| crystal | symmetry | case | method | remark | result | experiment |
|---|---|---|---|---|---|---|
| La$_3$SeS$_2$ | P$\bar{3}$m1, No. 164 | neutral native La interstitial, calculated in a cell of 24 atoms | DFT-r2SCAN | - | electronic DOS in a window of about ±0.4 eV centered on the Fermi energy 0.512 states/eV per atom | - |
| Ba2PdCuP2 | P-6m2 | - | DFT-HSE06 | - | computed E$_g$ 0.0 eV | - |
| Nb$_3$S$_4$ | P6$_3$/m, No. 176 | Zn replacing Nb, 1 of 12 replaced | DFT-PBEsol | - | electronic DOS in a window of about ±0.4 eV centered on the Fermi energy 0.389 states/eV per atom | - |
| MgAlGaO$_4$ | Imma, No. 74 | - | SevenNet-l3i5 (machine-learned potential) | - | isotropic shear modulus μ (Hill approximation) 81.45 GPa; VRH Young's modulus 210.9 GPa; enthalpy of mixing ΔH$_{mix}$ from the Fd$\bar{3}$m end members MgAl$_2$O$_4$ and MgGa$_2$O$_4$ 9.145 meV/atom; Poisson's ratio ν$_H$ in the Hill approximation 0.294; polycrystalline longitudinal elastic wave velocity v$_l$ 8.089 km s⁻¹; transverse acoustic velocity v$_T$ in polycrystalline form 4.366 km s⁻¹ | - |
| MoGaO4 | I41md | - | MACE-MPA-0 (machine-learned potential) | - | isotropic shear modulus μ (Hill approximation) 78.71 GPa; VRH Young's modulus 206.6 GPa; C$_{11}$ 329.6 GPa; C$_{12}$ 60.22 GPa; C$_{13}$ 140.8 GPa; C$_{33}$ 318.3 GPa | - |
| SrCaInN | Cmcm, No. 63 | (001) face, 14.8 Å thick layer | r²SCAN+SOC | - | workfunction 3.2 eV | - |
| Sr2ZrTaO6 | Fm-3m | - | DFT-r2SCAN | - | computed E$_g$ 0.0 eV | - |
| Y4InSnC2 | P-6m2 | Pb substituting for In, 1 in 4 | vdW-DF2 | - | electronic DOS in a window of about ±0.4 eV centered on the Fermi energy 0.494 states/eV per atom | - |
| VNiGa | I4mm | (110) surface, 3.8 Å film | DFT-HSE06 | - | electronic DOS in a window of about ±0.2 eV centered on the Fermi energy 0.567 states/eV per atom | - |
| RuLaCa₂O₆ | #148 | - | PBEsol+SOC | - | largest on-site spin moment 1.951 μ_B; max. abs. orbital moment on a single atom 0.032 μ_B | - |
| Cs$_5$HBr$_4$ | I4/mmm, No. 139 | - | DFT-PBEsol | - | bulk modulus 12 GPa | - |
| TeSe$_5$ | C2, No. 5 | (100) face, 15.8 Å thick layer | DFT-PBEsol | - | E$_{vac}$ − E$_{CBM}$ 5.2 eV | - |
| Nb$_6$WPd | I4/mmm, No. 139 | (100) face, 11.4 Å thick layer | r²SCAN+rVV10 | - | workfunction 4.5 eV | - |
| SnI$_2$ (tin(II) iodide) | C2/m, No. 12 | 2D slab, 2 ML | DFT-HSE06 | - | computed E$_g$ 2.6 eV | SnI2 (C2/m): optical gap = 2.57 eV (the direct exciton band, at 13 K, by polarised reflectivity, on a single crystal) |
| Fe$_2$Pt$_3$Ni | P4/mmm, No. 123 | - | DFT-PBEsol | - | heat of formation -0.2 eV/atom | - |
| Sn$_3$Ge$_2$Si$_2$ | P1, No. 1 | neutral missing Ge atom (site 2 of 4), calculated in a cell of 28 atoms | DFT-PBEsol | - | maximum host-atom displacement 2.621 Å | - |
| LaAuSn | P6$_3$mc, No. 186 | (11$\bar{2}$0) face, 7.1 Å thick layer | DFT-r2SCAN | doubtful: it includes the strain energy of another functional's geometry | E$_{surf}$ 1.1 J/m2 | - |
| Bi$_5$SbS$_4$Te$_5$ | Cm, No. 8 | - | DFT (LDA) | doubtful: it includes the strain energy of another functional's geometry | heat of formation -0.2 eV/atom | - |
| V$_{14}$PdIr | Pm$\bar{3}$m, No. 221 | - | DFT-PBEsol | doubtful: the average over energy may be far from the value at the Fermi level itself, and can even change the other way | electronic DOS in a window of about ±0.4 eV centered on the Fermi energy 1.167 states/eV per atom | - |
| In$_2$Ge | Fm$\bar{3}$m, No. 225 | - | PET-OMAD-S (machine-learned potential) | - | V/N 26 Å³/atom | - |
| Sr$_2$MoO$_5$ | C2/m, No. 12 | vanadium replacing Mo, 1 of 4 replaced | HLE17 | - | computed largest energy gap near the Fermi level 2.243 eV; computed gap between the highest occupied and lowest unoccupied levels 0.000 eV | - |
| Pt$_7$Ag$_6$ | R$\bar{3}$m, No. 166 | (10$\bar{1}$1) face, 4.5 Å thick layer | r²SCAN+SOC | doubtful: it includes the strain energy of another functional's geometry | E$_{surf}$ 1.5 J/m2 | - |
| LuAgTe$_2$ | P$\bar{4}$2$_1$m, No. 113 | - | DFT-HSE06 | - | computed smallest direct gap 1.469 eV | - |
| Pb2HgS3 | C2/m | (001) surface, 12.0 Å film | DFT-r2SCAN | - | E$_{vac}$ − E$_{VBM}$ 4.7 eV | - |